PET-OMat-S (machine-learned potential) run on ordered Ga0.5Al0.5Ni in Fm-3m finished: bulk modulus = 156 GPa
GFN1-xTB (tight binding) run on Ge5C3 in P-43m finished: bulk modulus = 121 GPa
DFT-PBEsol run on Sc3AlN4 in C2/m finished: bulk modulus = 219 GPa
rev-vdW-DF2 run on RbH in Fm-3m, fixed KH cell finished: bulk modulus = 24 GPa [observed: unstrained RbH (6-coordinated): bulk modulus 10 GPa]
PBE+D3(BJ) run on monoclinic InSe in C2/m finished: bulk modulus = 33 GPa [observed: bulk modulus 44 GPa (equation-of-state fit)]
DFT-PBEsol run on NbP in I41md finished: bulk modulus = 201 GPa [observed: bulk modulus 207 GPa (synchrotron XRD in a diamond anvil cell)]
DFT (r2SCAN) run on B1 BeTe finished: bulk modulus = 69 GPa [observed: BeTe (F-43m): bulk modulus 66.8 GPa]
DFT-PBEsol run on C3Si in P-4m2 finished: bulk modulus = 289 GPa
rVV10 run on PbCdPF in P4/nmm, fixed CaCdPF cell finished: bulk modulus = 88 GPa
PET-OMat-S (machine-learned potential) run on HfTaSi in Pnma finished: bulk modulus = 169 GPa
CHGNet 0.3.0 (machine-learned potential) run on Te2MoO9 in Cmmm finished: bulk modulus = 116 GPa
MACE-MPA-0 (machine-learned potential) run on Cu3CoSb2 in P4mm finished: bulk modulus = 106 GPa
PET-OMat-S (machine-learned potential) run on Mn3WP2As2 in Pm finished: bulk modulus = 125 GPa
MACE-MPA-0 (machine-learned potential) run on InLiSe in P4/mmm finished: bulk modulus = 23 GPa
DFT (LDA) run on Al2AsSb in P3m1 finished: bulk modulus = 64 GPa
DFT-PBE run on Pt in Fm-3m finished: bulk modulus = 250 GPa [observed: bulk modulus 278.3 GPa (300 K)]
PET-OMat-S (machine-learned potential) run on HfVO4 in Cm finished: bulk modulus = 137 GPa
MACE-MPA-0 (machine-learned potential) run on WHf5Cr2N8 in Cm (remark: not the ground state; doubtful) finished: bulk modulus = 211 GPa
MACE-MPA-0 (machine-learned potential) run on CuZn5O6 in P3m1 finished: bulk modulus = 129 GPa
PET-OMat-S (machine-learned potential) run on WGeSi in I4mm finished: bulk modulus = 188 GPa
PET-OMat-S (machine-learned potential) run on CrVAs2 in P-3m1 finished: bulk modulus = 75 GPa
PET-MAD-S 1.6 (machine-learned potential) run on CdHgZnS3 in P3m1 finished: bulk modulus = 61 GPa
DFT (r2SCAN) run on HfSiSe in P4/nmm finished: bulk modulus = 111 GPa
DFT-PBE run on Zr2SnPtS8 in C2/c finished: bulk modulus = 34 GPa
DFT-PBE run on CdSe in Fm-3m finished: bulk modulus = 61 GPa [observed: bulk modulus 74 GPa (6-coordinate, high-pressure phase)]
PET-OMAD-S (machine-learned potential) run on W2MoSi6 in C222 finished: bulk modulus = 211 GPa
DFT-PBE run on Ba2PbHfO6 in P4/mmm finished: bulk modulus = 129 GPa
DFT-PBEsol run on rutile HfO2 in P42/mnm finished: bulk modulus = 222 GPa [observed: HfO2 (PbCl2 type, Pnma): bulk modulus 340 GPa]
SevenNet-l3i5 (machine-learned potential) run on ordered Cd0.5Zn0.5H2 in Cmmm finished: bulk modulus = 54 GPa
MACE-MPA-0+D3(BJ) (machine-learned potential) run on Hf4Ti2SiGeO16 in P-4m2 finished: bulk modulus = 213 GPa
DFT-PBEsol run on Ag in Fm-3m finished: bulk modulus = 120 GPa [observed: bulk modulus 105 GPa (adiabatic)]
DFT-PBEsol run on Ba3BPO3 in P63/mmc finished: bulk modulus = 49 GPa